Simulation summary

| Formula | Space group | System | lab value | Functional | Remark | Result |
|---|---|---|---|---|---|---|
| NiAs-type ScTe | P63/mmc | -0.8% uniaxial strain along [11-20] | - | MS2 | doubtful | mean Fermi velocity 3.323 10⁵ m/s |
| InAl4P4N | #44 | - | - | SevenNet-l3i5 (machine-learned potential) | without LO-TO splitting | highest zone-center phonon frequency 455 cm⁻¹ |
| Mg2Y3In | #164 | - | - | r2SCAN | - | elastic constant C33 121.0 GPa; elastic constant C44 28.00 GPa; Poisson's ratio (Hill average) 0.241; longitudinal speed of sound in a polycrystal 4.630 km/s; transverse speed of sound in a polycrystal 2.706 km/s; elastic Debye temperature 297.8 K |
| ZrCo2Al | Fm-3m | - | - | PBEsol | - | elastic Debye temperature 479.0 K |
| V5Rh6Ni | Immm | - | - | r2SCAN | - | volume 13.2 Å³ per atom |
| CoNi6Ga | #123 | - | - | LDA | - | theoretical band gap 0.00 eV |
| Pt5Ag3 | #38 | +1% (001) biaxial strain | - | optPBE-vdW | - | density of states within about 0.2 eV of the Fermi level 0.825 states/eV per atom |
| UPO | #129 | - | - | r2SCAN | doubtful | lowest optical phonon at the zone centre (negative if imaginary) 84.48 cm⁻¹ |
| Ca2La2Pd2CuAg | #8 | P = 1 GPa | - | MACE-MPA-0 (machine-learned potential) | - | volume 25.2 Å³ per atom |
| Sr2ScRuO6 | #123 | - | - | MVS | - | density of states within about 0.2 eV of the Fermi level 0.678 states/eV per atom |
| YNi2Ge2 | #139 | - | - | PBEsol | - | formation energy -0.75 eV per atom |
| LaScAl2O6 | #164 | - | - | PBEsol | - | theoretical smallest direct gap 3.890 eV |
| Nb4W2Mo3 | #164 | +1% (0001) biaxial strain | - | r2SCAN | - | volume 16.8 Å³ per atom |
| CBrN | #44 | - | - | PET-MAD-S 1.6+D3(BJ) (machine-learned potential) | - | lowest optical phonon at the zone centre (negative if imaginary) 95.37 cm⁻¹ |
| SrIrNi | Imma | -1.6% uniaxial strain along [100] | - | PBEsol+DMFT | - | largest lasting moment of a d shell in the paramagnet 0.166 μB; largest instantaneous moment of a d shell 0.974 μB; mass enhancement of the quasiparticles 1.450 |
| Mn2NiAl3 | P4/mmm | - | - | PBEsol | - | lattice constant a 2.761 Å; lattice constant c 9.715 Å; density 5.595 g/cm³; mean distance to the nearest neighbour 2.522 Å |
| La2Ru3CoAl4 | #115 | - | - | r2SCAN | - | elastic constant C33 153.4 GPa; elastic constant C44 12.14 GPa; Poisson's ratio (Hill average) 0.370; longitudinal speed of sound in a polycrystal 4.648 km/s; transverse speed of sound in a polycrystal 2.110 km/s; elastic Debye temperature 266.5 K |
| Ge2Si3C7 | #38 | P = 2 GPa | - | r²SCAN+rVV10 | - | change in volume -4.807 % |
| MnFeIr2Co2In2 | #115 | ordering with P-4m2 symmetry, 33% of pairs unlike | - | vdW-DF2 | - | density of states within about 0.4 eV of the Fermi level 0.576 states/eV per atom; spin polarisation near the Fermi level 11.15 %; largest spin moment on one atom 3.093 μB |
| Cu2ZnGeS3Te | #39 | - | - | r2SCAN | - | energy relative to the Cm order 4.046 meV/atom |
| WTeO6 | #143 | - | - | PBEsol | doubtful: two programs disagree under PBEsol | hole mass (harmonic mean over directions) 4.739 m_e |
| ordered Sn0.75Ge0.25Te | #13 | - | - | r2SCAN | - | volume 31.3 Å³ per atom |
| wurtzite ZnTe | #186 | +1% strain applied along the [11-20] axis | ZnTe (P63mc): band gap 2.3 eV (nanostructure, micro-photoluminescence of single nanowires at room temperature) | HSE12s | - | theoretical band gap 2.28 eV |
| Ca4BiSe2Cl | I4/mmm | - | - | r2SCAN | doubtful | hole mass (harmonic mean over directions) 0.439 m_e |